First-principles data

SnO₂ (110) with a Sr₂Ta₂O₇ (010) overlayer, coincidence cell 2
functional: r2SCAN+rVV10 with HSE06 band edges
valence band step from SnO₂ to Sr₂Ta₂O₇: 2.27 eV
conduction band step from SnO₂ to Sr₂Ta₂O₇: 3.77 eV

hexagonal CuAlO₂ (101̄0) with a BaHfN₂ (001) overlayer
functional: r2SCAN+rVV10 with HSE06 band edges
valence band step from CuAlO₂ to BaHfN₂: 2.77 eV
conduction band step from CuAlO₂ to BaHfN₂: 1.41 eV

SrHBr (001)/PbBrF (001)
functional: r2SCAN+rVV10
interfacial work of separation: 0.459 J/m2
shortest film–substrate distance: 3.42 angstrom
interfacial dipole shift: -0.0656 eV

SnO₂ (100) covered by CoSi₂ (111)
functional: r2SCAN+rVV10 with HSE06 band edges
remark: this method failed a lab check: a barrier's change between two metals on one substrate
electron barrier height: 0.00736 eV
hole barrier height: 2.85 eV

TiPtSn (110)/Na₂PtO₂ (001)
functional: r2SCAN+rVV10
interfacial work of separation: 1.48 J/m2
shortest film–substrate distance: 1.97 angstrom
interfacial dipole shift: 3.07 eV

Fm-3m CaS(100) on P4/nmm PrSF(001)
functional: r2SCAN+rVV10 with HSE06 band edges
remark: 4f levels left out
valence band step from PrSF to CaS: 0.236 eV
conduction band step from PrSF to CaS: 1.55 eV

Im-3m Na(110) on I41/amd TiO2(101)
functional: r2SCAN+rVV10
remark: this method failed a lab check: work of separation
interfacial work of separation: 1.28 J/m2

P63/mmc WB2(0001) on I-42m Cu2CdSnTe4(001)
functional: r2SCAN+rVV10
remark: this method failed a lab check: work of separation
interfacial work of separation: 2.46 J/m2

ZnSe₂ (100)/tetragonal BaTiO₃ (100)
functional: r2SCAN+rVV10
interfacial work of separation: 0.481 J/m2
shortest film–substrate distance: 2.75 angstrom
interfacial dipole shift: -0.228 eV

R-3m Y2C(10-14) on P21 HfZrO4(001) [ferroelectric hafnia (100)]
functional: r2SCAN+rVV10 with HSE06 band edges
remark: this method failed a lab check: a barrier's change between two metals on one substrate
electron barrier height: 1.08 eV
hole barrier height: 4.64 eV

HfO₂ (001) (tetragonal zirconia structure)–Pt (111) interface
functional: r2SCAN+rVV10 with HSE06 band edges
electron barrier height: 2.58 eV
expt.: Pt on HfO2: Schottky barrier for electrons 3.3 eV (film, from band gap minus valence band offset, XPS)

P-6m2 WC(11-20) on Pnma SrCO3(100)
functional: r2SCAN+rVV10
shortest film–substrate distance: 2.09 angstrom
interfacial dipole shift: 1.73 eV

SrHfO₃ (001) (orthorhombic perovskite type)–La (111) interface
functional: r2SCAN+rVV10
remark: this method failed a lab check: a work of adhesion's change between two substrates
interfacial work of separation: 1.51 J/m2
effective work of adhesion min(W_sep, 2γ_metal): 1.51 J/m2
wetting angle: 39.7 deg

GdTaO₄ (001) with a Gd₃NbO₇ (010) overlayer
functional: r2SCAN+rVV10 with HSE06 band edges
remark: 4f levels left out
valence band step from GdTaO₄ to Gd₃NbO₇: 1.59 eV
conduction band step from GdTaO₄ to Gd₃NbO₇: 0.247 eV

Ge₂Sb₂Te₅ (0001) covered by Zn (0001)
functional: r2SCAN+rVV10 with HSE06 band edges
remark: this method failed a lab check: a barrier's change between two metals on one substrate
electron barrier height: -0.103 eV
hole barrier height: 0.435 eV

MgCu₂ (100)/Ba₂ZnSb₂ (010)
functional: r2SCAN+rVV10
shortest film–substrate distance: 2.58 angstrom
interfacial dipole shift: 1.71 eV

Si (001)/TaB₂ interface
functional: r²SCAN
interfacial energy: 1.46 J/m2

rhombohedral Sb₂Te₃
functional: r²SCAN
mean atomic volume: 34.2 Å³ per atom
expt.: volume 31.97 Å³/atom (302 K, diffraction)

orthorhombic La₂ZrO₅ (lanthanum zirconium oxide) (space group Pnma)
functional: GGA-PBEsol
mean atomic volume: 15.3 Å³ per atom

P63cm YInO3(11-20) on R-3m SrCN2(01-12)
functional: r2SCAN+rVV10 with HSE06 band edges
valence band step from SrCN₂ to YInO₃: -1.05 eV
conduction band step from SrCN₂ to YInO₃: -1.88 eV

orthorhombic LiSi₂N₃ (space group Cmc2₁)
functional: r2SCAN+rVV10
mean atomic volume: 9.6 Å³ per atom

K0.5Na0.5TaO3/K0.5Na0.5SbO3 on LaGa0.25Sc0.75O3(001)
functional: a dielectric-dependent hybrid + SOC
remark: this method failed a lab check: barrier for electrons
conduction band step from K₀.₅Na₀.₅TaO₃ to K₀.₅Na₀.₅SbO₃: -2.29 eV

cubic CdSe (110)/tetragonal GeO₂ (110)
functional: r2SCAN+rVV10
interfacial work of separation: 0.924 J/m2
shortest film–substrate distance: 2.24 angstrom
interfacial dipole shift: -1.04 eV

In₆S₇ (101)/InSe (0001) (P6₃/mmc)
functional: r2SCAN+rVV10
interfacial work of separation: 0.218 J/m2
shortest film–substrate distance: 3.17 angstrom
interfacial dipole shift: 0.318 eV